Simulation summary

## cubic Sn3Ga (Pm-3m)
vdW-DF3-opt1 results
volume: 25.1 Å³/atom

## NiAs-type BaO (P63/mmc), -2% biaxial strain in the (10-10) plane
r2SCAN+D4 results
remark: doubtful
hole mass (harmonic mean over directions): 0.960 m_e

## orthorhombic ordered LiIn0.5Ga0.5SeTe (Aem2)
DFT-HSE06 results
energy relative to the C2 order: 38.74 meV/atom

## monoclinic CuAg5Sn2 (Pm), -0.5% strain applied along the [001] axis
PET-OMat-S (machine-learned potential) results
volume: 18.7 Å³/atom

## monoclinic Mg2ScMoO6 (C2/m)
PBEsol+DMFT results
largest lasting moment of a d shell in the paramagnet: 0.864 μB
largest instantaneous moment of a d shell: 1.635 μB

## cubic LiLaNiSi (F-43m)
TASK results
electron effective mass: 0.62 m_e

## B2 FeCo (Pm-3m)
SCAN+rVV10 results
density of states within about 0.4 eV of the Fermi level: 0.464 states/eV per atom
spin polarisation near the Fermi level: -42.00 %
largest spin moment on one atom: 2.982 μB
lab value: ordered moment 2.9 μB (for Fe, ordered alloy, neutron diffraction and magnetometer)

## monoclinic ordered Sc3Sn0.5Ge0.5S2 (C2/m), +1% strain applied along the [010] axis
DFT-r2SCAN results
volume: 19.5 Å³/atom

## orthorhombic Pb3SnSeTe2S (Fmm2)
DFT-HSE06 results
remark: doubtful: the cells may differ in a second way, such as a distortion that only some of them made, so their differences needn't come from the stated change
energy relative to the Pmm2 order with 46% unlike pairs: -7.723 meV/atom

## trigonal Si2Se3 (P-31m), at the lattice parameters of Si2Te3
TM results
reflectance at 589 nm: 32.77 %
refractive index at 589 nm: 3.418
extinction coefficient at 589 nm: 0.904
refractive index at 193 nm: 1.562
extinction coefficient at 193 nm: 2.084

## trigonal SrCl2 (P-3m1)
PET-OMAD-S+D3(BJ) (machine-learned potential) results
energy relative to the P63/mmc structure: -23.26 meV/atom

## rhombohedral La2S2Se (R-3m)
LDA (VWN) results
computed band gap: 2.26 eV

## monoclinic Ti2VMoSe8 (Cm)
rVV10 results
volume: 21.9 Å³/atom

## half-Heusler TiCoAs
DFT (LDA) results
electron effective mass: 0.99 m_e

## rhombohedral ordered Ga0.25Al0.75P0.75As0.25 (R3m)
TPSS results
formation energy: -0.55 eV/atom

## hexagonal Ti6Al3C2N (P6322), +0.75% (0001) biaxial strain
DFT-r2SCAN results
strain normal to the (0001) plane: -0.372 %

## monoclinic Pb3Ge5Se2Te6 (Cm), +1% strain applied along the [100] axis
sX-LDA results
computed smallest direct gap: 0.641 eV

## monoclinic ordered ZrSi1.25Ge0.75 (Cm)
DFT-HSE06 results
formation energy: -0.68 eV/atom

## U3Si2B2 (I4/mmm)
PBEsol+SOC results
density of states within about 0.2 eV of the Fermi level: 1.861 states/eV per atom
largest spin moment on one atom: 0.469 μB
largest orbital moment on one atom, in size: 0.131 μB

## MgTiPd4 (Cmmm), on the lattice of MgTiAu4
DFT-HSE06 results
computed band gap: 0.00 eV

## Mn2B (I4/mcm), at 4 GPa
TASK results
density of states within about 0.2 eV of the Fermi level: 0.741 states/eV per atom

## TiSn2S2Se4 (P3m1), at 3 GPa
DFT (LDA) results
volume: 20.7 Å³/atom

## cubic Nb6GaPb (Pm-3)
AM05 results
computed band gap: 0.00 eV

## tetragonal K2PbBr6 (I4/m)
HSEsol results
onset of strong absorption (10 per μm): 2.150 eV
reflectance at 589 nm: 19.46 %
refractive index at 589 nm: 2.502
extinction coefficient at 589 nm: 0.403
refractive index at 193 nm: 2.278
extinction coefficient at 193 nm: 0.065

## tetradymite-type Bi2Se2Te
rev-vdW-DF2 results
volume: 30.8 Å³/atom
lab value: volume 29.43 Å³/atom (diffraction)

## monoclinic ordered Si0.5Sn0.25Ge0.25 (C2/m)
DFT-PBEsol results
mean Fermi velocity: 8.753 10⁵ m/s

## monoclinic C2H4N2Te2 (P21/c)
HSE06+D3 results
remark: doubtful
hole mass (harmonic mean over directions): 1.069 m_e

## cubic Gd2Sn2O7 (Fd-3m), applied [110]–[001] shear of +1.8%
DFT-PBEsol results
computed band gap: 2.75 eV
lab value: unstrained Gd2Sn2O7 (Fd-3m): band gap 4.9 eV (experimental value quoted from Pei et al.)

## trigonal AlPGeS (P3m1)
PET-OMAD-S+D3(BJ) (machine-learned potential) results
elastic constant C44: 24.91 GPa
Poisson's ratio (Hill average): 0.225

## orthorhombic MgLaLuO4 (Aem2)
DFT-r2SCAN results
volume: 12.8 Å³/atom

## monoclinic Sc6InBAl4N12 (Cm)
PET-OMAD-S+D3(BJ) (machine-learned potential) results
remark: without LO-TO splitting
highest zone-center phonon: 1088 cm-1

## Ba2TlPCl2 (P-6m2), -2.25% uniaxial strain along [1-100]
DFT-PBEsol results
lowest optical phonon at the zone centre (negative if imaginary): 26.40 cm⁻¹